First-principles data

DFT-PBEsol predicts that trigonal Ti2Ru3Sn in P-3m1 has an elastic constant C33 of 375.5 GPa, an elastic constant C44 of 128.6 GPa, a Poisson's ratio (Hill average) of 0.277, a longitudinal speed of sound in a polycrystal of 6.337 km/s, a transverse speed of sound in a polycrystal of 3.518 km/s and an elastic Debye temperature of 475.4 K.
HSE06+D3 predicts that beta-gallium monosulfide in P63/mmc ([1-100], [0001] shear strain component = +2.4%) has a lowest optical phonon at the zone centre (negative if imaginary) of 14.72 cm⁻¹.
r²SCAN+rVV10 gives zircon-type lutetium vanadate in I41/amd a volume of 13 Å³ per atom. Experiment gives it a volume of 12.80 Å³/atom (298 K, diffraction).
DFT-PBEsol predicts that tetragonal TiAu3In2 in P4/mmm has a volume of 19 Å³ per atom.
DFT-HSE06 predicts that TaB in Cmcm (-0.8% biaxial strain in the (001) plane) has a lowest optical phonon at the zone centre (negative if imaginary) of 170.0 cm⁻¹.
MACE-MPA-0 (machine-learned potential) predicts that tetragonal Cs2CuAuCl6 in I4/mmm has a volume of 31 Å³ per atom.
DFT-HSE06 predicts that Al4SbAsBi2 in I-4 (on the lattice of Ga4SbAsBi2) has a calculated band gap of 1.1 eV.
rSCAN predicts that tetragonal CoNi4Al5 in P4/mmm has a density of states within about 0.2 eV of the Fermi level of 0.429 states/eV per atom.